cubic PbHfO3 [Pm-3m], at 4 GPa by HSE06@PBE -> calculated band-gap energy 3.5 eV; vs expt.: PbHfO3 (perovskite, Pbam) at ambient pressure: band gap 3.4 eV (optical measurement)